{"compound": "Be2Zn3S4Se", "space_group": "R3m, No. 160", "method": "r2SCAN meta-GGA", "theoretical smallest valence-to-conduction band gap at the same k-point [eV]": 3.443}
{"compound": "ordered MgSe0.25Te0.75", "space_group": "Cm, No. 8", "system": "biaxial ε∥ = -1.5%, (001) plane", "method": "B3LYP", "theoretical smallest valence-to-conduction band gap at the same k-point [eV]": 3.292}
{"compound": "ordered ZnS0.5Se0.5", "space_group": "P3m1, No. 156", "method": "GW (G₀W₀@PBE)", "theoretical smallest valence-to-conduction band gap at the same k-point [eV]": 2.459}
{"compound": "ordered Hf0.5Zr0.5Se2", "system": "two-dimensional structure", "method": "HSE06@PBE", "theoretical smallest valence-to-conduction band gap at the same k-point [eV]": 1.237}
{"compound": "GeTiO3", "space_group": "R-3", "system": "-3% biaxial strain in the (0001) plane", "method": "GW (G₀W₀@PBE)", "theoretical smallest valence-to-conduction band gap at the same k-point [eV]": 3.122}
{"compound": "Al2Sc4InGaN8", "space_group": "Cmmm", "method": "HSE06 hybrid DFT", "theoretical smallest valence-to-conduction band gap at the same k-point [eV]": 2.007}
{"compound": "ordered CdSe0.5Te0.5", "space_group": "P3m1, No. 156", "system": "uniaxial strain ∥ [1-100]: -2%", "method": "TPSS", "theoretical smallest valence-to-conduction band gap at the same k-point [eV]": 0.399}
{"compound": "TiWO5", "space_group": "Pmm2, No. 25", "method": "DFT (PBE)", "remark": "doubtful: the gap is so narrow that the bands may be crossed or inverted", "theoretical smallest valence-to-conduction band gap at the same k-point [eV]": 0.561}
{"compound": "Rb5PI2", "space_group": "P4/mmm, No. 123", "method": "DFT (PBEsol)", "theoretical smallest valence-to-conduction band gap at the same k-point [eV]": 0.772}
{"compound": "Bi2O2Se", "space_group": "I4/mmm", "method": "PBE+D3(BJ)", "theoretical smallest valence-to-conduction band gap at the same k-point [eV]": 1.423}
{"compound": "diamond (C)", "system": "biaxially strained by -3% in the (001) plane, cell otherwise fixed", "observed": "unstrained C (diamond, Fd-3m): smallest direct gap = 7.02 eV (single crystal, 295 K, type IIb, optical)", "method": "GW (G₀W₀@PBE)", "theoretical smallest valence-to-conduction band gap at the same k-point [eV]": 7.369}
{"compound": "ordered InP0.5As0.5", "space_group": "P3m1, No. 156", "method": "PBE0", "theoretical smallest valence-to-conduction band gap at the same k-point [eV]": 1.236}
{"compound": "ordered Hf0.5Ti0.5O2", "space_group": "I-4m2, No. 119", "system": "biaxial ε∥ = +2.4%, (001) plane", "method": "HSEsol", "theoretical smallest valence-to-conduction band gap at the same k-point [eV]": 3.928}
{"compound": "ordered GaP0.5Sb0.5", "space_group": "P-4m2, No. 115", "system": "biaxial ε∥ = +3%, (001) plane", "method": "HSEsol", "theoretical smallest valence-to-conduction band gap at the same k-point [eV]": 0.678}
{"compound": "Zn2SnO4", "space_group": "Pbam, No. 55", "system": "biaxial ε∥ = -0.5%, (001) plane", "method": "HSE06@PBE", "theoretical smallest valence-to-conduction band gap at the same k-point [eV]": 3.095}
{"compound": "zincblende AlAs", "space_group": "F-43m, No. 216", "system": "pressure: 3 GPa", "observed": "AlAs (zincblende, F-43m) at ambient pressure: smallest direct gap = 2.95 eV (300 K)", "method": "DFT (PBE)", "theoretical smallest valence-to-conduction band gap at the same k-point [eV]": 2.256}
{"compound": "KCdAs", "space_group": "P4/nmm, No. 129", "method": "DFT-LDA", "remark": "doubtful: the gap is so narrow that the bands may be crossed or inverted", "theoretical smallest valence-to-conduction band gap at the same k-point [eV]": 0.147}
{"compound": "fluorite-type SrCl2", "space_group": "Fm-3m", "observed": "band gap = 7.5 eV", "method": "GW (G₀W₀@PBE)", "theoretical smallest valence-to-conduction band gap at the same k-point [eV]": 8.104}
{"compound": "CsKAgInCl6", "space_group": "P4/nmm, No. 129", "method": "HSE06@PBE", "theoretical smallest valence-to-conduction band gap at the same k-point [eV]": 2.230}
{"compound": "ordered Hf0.5Ti0.5S2", "space_group": "P3m1, No. 156", "method": "rev-vdW-DF2", "theoretical smallest valence-to-conduction band gap at the same k-point [eV]": 0.477}
{"compound": "3C-SiC", "space_group": "F-43m, No. 216", "observed": "smallest direct gap = 6.0 eV (3C, 298 K)", "method": "HSE06 hybrid DFT", "theoretical smallest valence-to-conduction band gap at the same k-point [eV]": 5.732}
{"compound": "Ba2TiSnO6", "space_group": "P4/mmm", "system": "+2.4% uniaxial strain along [001]", "method": "HSEsol", "theoretical smallest valence-to-conduction band gap at the same k-point [eV]": 3.231}
{"compound": "TaNbO5", "space_group": "Cm", "system": "-0.75% biaxial strain in the (001) plane", "method": "GLLB-SC", "theoretical smallest valence-to-conduction band gap at the same k-point [eV]": 5.412}
{"compound": "sinoite (Si2N2O)", "system": "biaxially strained by +2% in the (100) plane, cell otherwise fixed", "method": "DFT (PBEsol)", "theoretical smallest valence-to-conduction band gap at the same k-point [eV]": 4.643}
{"compound": "GeC", "space_group": "P63/mmc, No. 194", "method": "HSE06@PBE", "theoretical smallest valence-to-conduction band gap at the same k-point [eV]": 1.077}
{"compound": "ordered Al1.5Ga0.5S3", "space_group": "R3, No. 146", "method": "r2SCAN meta-GGA", "theoretical smallest valence-to-conduction band gap at the same k-point [eV]": 2.611}
{"compound": "InGaO3", "space_group": "Cm", "system": "+1.5% uniaxial strain along [010], other dimensions held", "observed": "unstrained InGaO3 (β-Ga2O3 type, C2/m): band gap = 3.3 eV (approximate)", "method": "PBE0@PBE", "theoretical smallest valence-to-conduction band gap at the same k-point [eV]": 3.719}
{"compound": "La4Se3S2O2", "space_group": "Amm2, No. 38", "system": "pressure: 0.5 GPa", "method": "AM05", "theoretical smallest valence-to-conduction band gap at the same k-point [eV]": 1.107}
{"compound": "zincblende Si0.5Ge0.5", "method": "WC", "theoretical smallest valence-to-conduction band gap at the same k-point [eV]": 1.546}
{"compound": "NaCdSb", "space_group": "Pnma, No. 62", "system": "biaxial ε∥ = +0.8%, (001) plane", "method": "PBEsol+D3(BJ)", "remark": "doubtful: the gap is so narrow that the bands may be crossed or inverted", "theoretical smallest valence-to-conduction band gap at the same k-point [eV]": 0.036}
{"compound": "alpha-Cr2O3", "system": "pressure: 7.5 GPa", "observed": "Cr2O3 (corundum, R-3c): smallest direct gap = 3.2 eV (film, 300 K, UV-Vis-IR absorption)", "method": "rev-vdW-DF2", "theoretical smallest valence-to-conduction band gap at the same k-point [eV]": 1.512}
{"compound": "Li3As", "space_group": "P63/mmc, No. 194", "method": "AM05", "theoretical smallest valence-to-conduction band gap at the same k-point [eV]": 1.779}